When NaCu2 (Fd-3m) is calculated with PET-MAD-S 1.6 (machine-learned potential), the longitudinal speed of sound in a polycrystal is 4.547 km/s, the transverse speed of sound in a polycrystal is 2.550 km/s and the elastic Debye temperature is 341.2 K. We ran PBEsol+DMFT on V4SiTe8 (F-43m) and found that its largest lasting moment of a d shell in the paramagnet is 1.164 μB, its largest instantaneous moment of a d shell is 2.200 μB and its mass enhancement of the quasiparticles is 2.568. We ran rev-vdW-DF2 on AgIn2SbTe2 (I-4m2) and found that its lowest optical phonon at the zone centre (negative if imaginary) is 30.87 cm⁻¹. We ran vdW-DF-cx on Ir3Ge (I4/mcm) and found that its calculated band gap is 0.00 eV. We ran r²SCAN on CaZr2TeO8 (Cmmm) (+3% (001) biaxial strain) and found that its volume is 13.4 Å³/atom. When SrPd2GaP (I4mm) is calculated with PET-OMAD-S (machine-learned potential), the formation energy is -0.83 eV/atom. When ordered SnS1.5Se0.5 (Ima2) (-2% (001) biaxial strain) is calculated with r²SCAN, the energy relative to the unstrained cell is 6.042 meV/atom and the mean in-plane stress, positive in tension is -2.017 GPa. When ZrTi2O (Cmmm) is calculated with r²SCAN, the lattice constant a is 4.665 Å, the lattice constant b is 8.399 Å, the lattice constant c is 3.023 Å, the density is 5.692 g/cm³ and the mean distance to the nearest neighbour is 2.145 Å. We ran RS-DDH on ZrPbO4 (Cmmm) (cell parameters taken from ZrSnO4) and found that its calculated smallest direct gap is 3.260 eV. Experimentally, NbCd3 (Pm-3m) has a volume of 18.72 Å³/atom (diffraction). When NbCd3 (Pm-3m) is calculated with r²SCAN, the volume is 19.5 Å³/atom. When ordered In0.6Ga0.4P0.4As0.6 (C2) is calculated with WC (remark: doubtful: the gap is so narrow that the bands may be inverted), the electron effective mass is 0.02 m_e. When RbK2ScCl6 (R-3) (+1% strain applied along the [11-20] axis) is calculated with r2SCAN+D3(BJ), the static dielectric constant is 5.6. We ran GW (G0W0@PBEsol) on ScCd3AlO6 (R3m) and found that its calculated smallest direct gap is 1.878 eV. When MgSm2Y (P4mm) is calculated with GGA-PBEsol, the lowest optical phonon at the zone centre (negative if imaginary) is 69.00 cm⁻¹. We ran HISS on ordered HgSn0.5Si0.5P2 (I-4) and found that its calculated band gap is 1.54 eV. When monoclinic Ba2BiTaO6 (+2% strain applied along the [001] axis) is calculated with r²SCAN, the lattice constant a is 10.50 Å, the lattice constant b is 5.994 Å, the lattice constant c is 6.232 Å, the density is 7.954 g/cm³, the mean distance to the nearest neighbour is 2.179 Å and the shortest distance from O to its first shell of neighbours is 1.994 Å.